{"formula": "CdHgS2", "sg": "R3m", "xc": "HSE06", "computed smallest direct gap [eV]": 1.063}
{"formula": "InGaAl2Sb4", "sg": "P-4m2", "xc": "PBE", "lattice constant a [Å]": 4.475, "lattice constant c [Å]": 12.64}
{"formula": "GeSb4Se8Sn", "sg": "Cm", "case": "sheet, 1-layer", "xc": "HSE06@PBE", "remark": "doubtful: the step to a band edge, which was taken from another method's bands, may not hold here", "ionization energy [eV]": 4.91}
{"formula": "Sb4Te5Se", "sg": "Cm", "case": "(010) surface, 8.5 Å film", "xc": "LDA", "remark": "doubtful: it includes the strain energy of another functional's geometry", "surface energy [J/m2]": 0.55}
{"formula": "GeSi", "sg": "Pm", "case": "Ge_i^0, 32-atom host supercell, Si-rich regime", "xc": "PET-MAD-S 1.6 (machine-learned potential)", "formation energy [eV]": 3.70}
{"formula": "NaO3RbTi", "sg": "C2/c", "xc": "HSE03", "computed band gap [eV]": 5.03}
{"formula": "hexagonal La2O3", "sg": "P-3m1", "case": "F substituting for O (4-fold site), 1 in 18", "xc": "r2SCAN", "remark": "doubtful: it includes the strain energy of another functional's geometry", "substitution energy [eV]": 1.00}
{"formula": "AlCoInMn", "sg": "Imma", "xc": "LDA", "density of states within about 0.4 eV of the Fermi level [states/eV per atom]": 0.896, "spin polarisation near the Fermi level [%]": -30.79, "largest spin moment on one atom [μB]": 2.946}
{"formula": "TaN", "sg": "P-62m", "xc": "PET-MAD-S 1.6 (machine-learned potential)", "volume [Å³/atom]": 11.5, "expt.": "volume = 11.34 Å³/atom (diffraction)"}
{"formula": "CuPt-ordered In2AsSb", "sg": "R3m", "case": "neutral As-on-In antisite (next to 1 As and 3 Sb), 28-atom cell, from the pure elements", "xc": "PBE", "remark": "doubtful: it includes the strain energy of another functional's geometry", "formation energy [eV]": 1.05}
{"formula": "AsCeRh", "sg": "Pnma", "case": "(010) surface plane, film 4.3 angstroms in thickness", "xc": "LDA", "electron affinity [eV]": 3.95}
{"formula": "Sc5InY2N8", "sg": "Pm", "xc": "PBEsol", "volume [Å³/atom]": 12.1}